r²SCAN run on tetragonal Mg₂TiO₄ (remark: without LO-TO splitting) finished: highest-frequency Γ mode without LO–TO splitting = 729 cm^-1 [expt.: Mg2TiO4 (alloy, Fd-3m): highest zone-centre phonon = 728 cm⁻¹ (Raman spectroscopy)]
r2SCAN + SOC run on monoclinic LuBiO₃ (lutetium bismuth oxide) in C2/c, p-type conduction (remark: The holes are so heavy that they may hop rather than move in bands, which the calculation assumes) finished: thermopower S with 1e+18 carriers/cm³ at 600 K = 831 μV/K, thermopower S with 1e+19 carriers/cm³ at 600 K = 632 μV/K, thermopower S with 1e+20 carriers/cm³ at 600 K = 434 μV/K, thermopower S with 1e+21 carriers/cm³ at 600 K = 234 μV/K
HSE06 + SOC run on SnTeSe4 in C2/m, holes finished: thermopower S with 1e+18 carriers/cm³ at 600 K = 296 μV/K, thermopower S with 1e+19 carriers/cm³ at 600 K = 407 μV/K, thermopower S with 1e+20 carriers/cm³ at 600 K = 231 μV/K, thermopower S with 1e+21 carriers/cm³ at 600 K = 89 μV/K
r2SCAN+rVV10 run on K2LiInAs2 in Cmce finished: phonon contribution to the Helmholtz free energy (T = 50 K) = 27 meV/atom, phonon contribution to the Helmholtz free energy (T = 100 K) = 23 meV/atom, phonon contribution to the Helmholtz free energy (T = 200 K) = 1 meV/atom, phonon contribution to the Helmholtz free energy (T = 298 K) = -32 meV/atom, phonon contribution to the Helmholtz free energy (T = 600 K) = -177 meV/atom, phonon contribution to the Helmholtz free energy (T = 1000 K) = -428 meV/atom
HSE06 + SOC run on Ba2HfSe4 in I4/mmm, holes finished: thermopower S with 1e+18 carriers/cm³ at 900 K = 630 μV/K, thermopower S with 1e+19 carriers/cm³ at 900 K = 553 μV/K, thermopower S with 1e+20 carriers/cm³ at 900 K = 357 μV/K, thermopower S with 1e+21 carriers/cm³ at 900 K = 169 μV/K
r2SCAN + SOC run on tetragonal KSrAsO₄·8H₂O in I4₁md, negative charge carriers (e⁻) finished: thermopower S with 1e+18 carriers/cm³ at 600 K = -506 μV/K, thermopower S with 1e+19 carriers/cm³ at 600 K = -310 μV/K, thermopower S with 1e+20 carriers/cm³ at 600 K = -135 μV/K
r²SCAN run on cubic Ba₃SiO₅ in P4̄3m finished: formation energy from the elements = -3.07 eV per atom
HSE06 + SOC run on monoclinic Zn₄(P₂S₆)₃ in C2/m, negative charge carriers (e⁻) finished: thermopower S with 1e+18 carriers/cm³ at 300 K = -624 μV/K, thermopower S with 1e+19 carriers/cm³ at 300 K = -425 μV/K, thermopower S with 1e+20 carriers/cm³ at 300 K = -227 μV/K, thermopower S with 1e+21 carriers/cm³ at 300 K = -36 μV/K
r²SCAN run on orthorhombic Tb₃NS₃ in Pnma finished: phonon contribution to the Helmholtz free energy (T = 50 K) = 40 meV/atom, phonon contribution to the Helmholtz free energy (T = 100 K) = 36 meV/atom, phonon contribution to the Helmholtz free energy (T = 200 K) = 20 meV/atom, phonon contribution to the Helmholtz free energy (T = 298 K) = -7 meV/atom, phonon contribution to the Helmholtz free energy (T = 600 K) = -130 meV/atom, phonon contribution to the Helmholtz free energy (T = 1000 K) = -351 meV/atom
r²SCAN run on tetragonal La₂MgGa₇ intermetallic in P4̄m2 finished: Drude plasma frequency in the a direction = 4.2 eV, ħω_p,c = 4.3 eV
r2SCAN+rVV10 run on orthorhombic Ag₂SnSe₂S in Cmc2₁ finished: average phonon frequency ⟨ω⟩ = 133 cm^-1, Debye temperature θD from the average phonon frequency = 254 K, width of the widest forbidden frequency range between phonon bands = 31 cm^-1, zero-point vibrational energy = 24.7 meV/atom, mass-specific isochoric heat capacity at 298 K = 0.272 J/g·K
r2SCAN+rVV10 run on orthorhombic CsCu₂Br₃ (cesium copper bromide) in Cmcm (remark: has imaginary modes; without LO-TO splitting) finished: highest-frequency Γ mode without LO–TO splitting = 191 cm^-1